Computed values

orthorhombic GeSi2C3 in Cmc2_1, #36 / QSGW with the vertex / quasiparticle band gap from QSGW including vertex corrections: 3.80 eV / vertex-corrected QSGW direct band gap: 3.80 eV
tetragonal Sr4GeTe2 in I-42d, #122 / QSGW with the vertex / quasiparticle band gap from QSGW including vertex corrections: 1.84 eV / vertex-corrected QSGW direct band gap: 1.84 eV
tetragonal LiCsO in P4/nmm, #129 / QSGW with the vertex / quasiparticle band gap from QSGW including vertex corrections: 4.81 eV / vertex-corrected QSGW direct band gap: 4.93 eV
tetragonal thallium indium diselenide / QSGW with the vertex / quasiparticle band gap from QSGW including vertex corrections: 1.64 eV / vertex-corrected QSGW direct band gap: 1.64 eV [expt.: band gap 1.2 eV (indirect), smallest direct gap 1.36 eV (TlSe type, single crystal, forbidden direct transition, extrapolated to zero pressure, optical absorption)]
Na2Cu2MgSi2Se6 in C2 / QSGW with the vertex / quasiparticle band gap from QSGW including vertex corrections: 3.23 eV / vertex-corrected QSGW direct band gap: 3.28 eV
monoclinic TiBiSrO3F3 in Pc, #7 / QSGW with the vertex / quasiparticle band gap from QSGW including vertex corrections: 5.82 eV / vertex-corrected QSGW direct band gap: 5.83 eV
cubic perovskite barium tin oxide / QSGW with the vertex / quasiparticle band gap from QSGW including vertex corrections: 3.85 eV / vertex-corrected QSGW direct band gap: 4.24 eV [expt.: band gap 3.1 eV (perovskite), smallest direct gap 3.57 eV (cubic perovskite, single crystal, 300 K, STEM-EELS)]
Ba2BiSbO6 in C2/m / QSGW with the vertex / quasiparticle band gap from QSGW including vertex corrections: 3.79 eV / vertex-corrected QSGW direct band gap: 4.88 eV
rhombohedral YKTe2 in R-3m, #166 / QSGW with the vertex / quasiparticle band gap from QSGW including vertex corrections: 2.61 eV / vertex-corrected QSGW direct band gap: 3.64 eV
tetragonal silicon disulfide in I-42d, #122 / QSGW with the vertex / quasiparticle band gap from QSGW including vertex corrections: 4.78 eV / vertex-corrected QSGW direct band gap: 4.88 eV
tetragonal ordered ZnSn0.5Si0.5As2 in I-4, #82 / QSGW with the vertex / quasiparticle band gap from QSGW including vertex corrections: 1.52 eV / vertex-corrected QSGW direct band gap: 1.52 eV